Computed values

r2SCAN gives Bi2Ag2Ba [I4/mmm, #139] a volume of 30 Å³/atom.
r2SCAN+rVV10 predicts that MoMnBiTe4 [R3m, #160] has a volume of 29 Å³/atom.
HSE06 gives BaN3Cl [P21/m, #11] a volume of 20 Å³/atom.
r2SCAN gives InS [Pnnm] a volume of 25 Å³/atom. In the lab, it shows a volume of 23.29 Å³/atom (diffraction).
r2SCAN gives GaZr3 [P63/mmc, #194] a volume of 21 Å³/atom.
r2SCAN predicts that Al2Mg3C2 [R-3m, #166] has a volume of 15 Å³/atom.
vdW-DF3-opt2 gives Na2CuAlP2 [Ibam] a volume of 18 Å³/atom.
r2SCAN gives Be2Bi2O5 [C2/c, #15] a volume of 12 Å³/atom.